compound  symmetry  case  functional  remark  ω$_{max}$(Γ) [cm^-1]  measured
YPt$_3$P  P4mm, no. 99  (001) in-plane biaxial strain of -3%  r2SCAN meta-GGA  without LO-TO splitting  449  -
Ga3Al2AsSb4  Imm2  +1.5% uniaxial strain along [010]  r2SCAN meta-GGA  without LO-TO splitting  342  -
CdPbF$_6$  R-3, no. 148  (0001) in-plane biaxial strain of +1.5%  r2SCAN meta-GGA  without LO-TO splitting  542  -
LiAgAl$_2$S$_4$  I-4, no. 82  -  DFT (PBEsol)  without LO-TO splitting  436  -
MgLaNi2P2  P-3m1  -  MACE-MPA-0 (machine-learned potential)  without LO-TO splitting  297  -
TaNb$_3$Ni$_2$  Amm2, no. 38  (100)-plane biaxial strain: -2.4%, cell clamped out of plane  PET-MAD-S 1.6 (machine-learned potential)  without LO-TO splitting  279  -
Cu$_2$CdSiSe$_4$  Pmn2$_1$, no. 31  +3% strain applied along the [010] axis  DFT (PBEsol)  without LO-TO splitting  400  -
TiNbRu$_3$Ga  Amm2, no. 38  -  PET-OMat-S (machine-learned potential)  without LO-TO splitting  265  -
CsRbAuBi  Ama2, no. 40  -  PET-OMAD-S (machine-learned potential)  without LO-TO splitting  151  -
AlIn$_3$P$_4$  P-43m, no. 215  uniaxial ε_[111] = -3%, ε$_⊥$ = 0  r2SCAN meta-GGA  without LO-TO splitting  422  -
CrCdInF$_6$  P312, no. 149  -  r2SCAN meta-GGA  without LO-TO splitting  503  -
SrCu$_2$In$_5$  C2/m, no. 12  -  DFT (PBEsol)  without LO-TO splitting  194  -
PMCA copper zinc tin sulphide  -  (001) in-plane biaxial strain of -3.6%  DFT (PBEsol)  without LO-TO splitting  339  unstrained Cu2ZnSnS4 (I-4): highest zone-centre phonon = 352 cm⁻¹ (single crystal, polarised Raman scattering)
Ti$_2$Te  P6$_3$/mmc, no. 194  -  r2SCAN meta-GGA  without LO-TO splitting  321  -
KRbCdZn$_2$Se$_4$  Cm, no. 8  fixed KRbMgZn$_2$Se$_4$ cell  r2SCAN meta-GGA  without LO-TO splitting  238  -
BeZn$_2$S$_3$  Imm2, no. 44  -  PET-MAD-S 1.6 (machine-learned potential)  without LO-TO splitting  550  -
GaSiO$_3$  P-31m, no. 162  [0001]–[11-20] shear strain: +0.75%  DFT (PBEsol)  without LO-TO splitting  798  -
In$_2$AlSb$_3$  Cm, no. 8  -  r2SCAN meta-GGA  without LO-TO splitting  230  -
Sc$_5$YN$_6$  Pmmm, no. 47  -  r2SCAN meta-GGA  without LO-TO splitting  656  -
Ta$_5$NbC$_4$  P4/m, no. 83  under 6 GPa pressure  CHGNet 0.3.0 (machine-learned potential)  without LO-TO splitting  555  -
V$_2$B$_3$  Cmcm, no. 63  +2% strain applied along the [100] axis  DFT (PBEsol)  without LO-TO splitting  951  -
Fe$_5$Sn  P-3m1, no. 164  -  HSE06 hybrid DFT  without LO-TO splitting  305  -
CdAl$_2$Te$_4$  I422, no. 97  -  rev-vdW-DF2  without LO-TO splitting  332  -
Pt$_2$Al$_3$  P-3m1, no. 164  -  r2SCAN meta-GGA  without LO-TO splitting  358  -
NaMg4Sb3  R-3m  -  PET-MAD-S 1.6+D3(BJ) (machine-learned potential)  without LO-TO splitting  312  -
silicon monotelluride  Cmc2$_1$, no. 36  -  HSE06+D3(BJ)  without LO-TO splitting  548  -
stannite CZGeS  I-42m, no. 121  (001)-plane biaxial strain: -1.5%, cell clamped out of plane  HSE06 hybrid DFT  without LO-TO splitting  403  -
VSnS$_3$Se  P3m1, no. 156  fixed VPtS$_3$Se cell  rVV10  without LO-TO splitting  365  -
YSc$_4$InN$_6$  P3m1, no. 156  -  PET-OMAD-S (machine-learned potential)  without LO-TO splitting  635  -
Mg6TiO8  Fm-3m  -0.75% uniaxial strain along [001]  HSE06 hybrid DFT  without LO-TO splitting  686  -
NiSnO2  P63/mmc  -  DFT (PBEsol)  not the ground state; doubtful; without LO-TO splitting  468  -
CsKAg$_2$ZrS$_4$  P2, no. 3  (010) in-plane biaxial strain of +1.2%  r2SCAN meta-GGA  without LO-TO splitting  369  -